With DFT-PBEsol, we obtain for Cd₄ZnSe₂Te₃ (space group #44) a volume per atom of 30.5 Å³ per atom. Calculations on Ca₃Hf₃Si₂C₂ (space group #115) with DFT (r2SCAN) yield a volume per atom of 19.4 Å³ per atom. With DFT-PBE, we obtain for In₃Ga₂AlN₆ (space group #8) a volume per atom of 13.6 Å³ per atom. With MEAM (force field), we obtain for FeCoNi (space group P3m1) a volume per atom of 11.3 Å³ per atom. Calculations on Ga₅AlP₄As₂ (space group #8) (-3% (100) biaxial strain) with GFN1-xTB (tight binding) yield a volume per atom of 21.9 Å³ per atom. With PBE+D3(BJ), we obtain for ReSeTe (space group #187) a volume per atom of 21.6 Å³ per atom. Calculations on HfSSe (space group #156) (ε_[112̄0] = +1%, uniaxial) with PBE+D3(BJ) yield a volume per atom of 23.0 Å³ per atom. When unstrained CoCO3 (R-3c) is measured, the volume is 9.39 Å³/atom (diffraction). Calculations on spherocobaltite (CoCO₃) (ε_[0001] = +3%, uniaxial) with DFT-PBE yield a volume per atom of 9.7 Å³ per atom. As measured, NaF (Fm-3m) has a volume of 12.49 Å³/atom (341 K, diffraction). With PBE+SOC, we obtain for rock salt NaF a volume per atom of 13.1 Å³ per atom. Calculations on LuVS4 (space group I41/amd) (-1% uniaxial strain along [110]) with PET-OMat-S+D3(BJ) (machine-learned potential) yield a volume per atom of 22.5 Å³ per atom. When TiRuSi (Ima2) is measured, the volume is 14.16 Å³/atom (diffraction). Calculations on TiRuSi (space group #62) with PET-OMat-S (machine-learned potential) yield a volume per atom of 14.6 Å³ per atom. As measured, unstrained VO2 (C2/m) has a volume of 11.42 Å³/atom (diffraction). Calculations on VO2(B) (space group C2/m) (+2% biaxial strain in the (100) plane) with MACE-MPA-0 (machine-learned potential) yield a volume per atom of 12.3 Å³ per atom.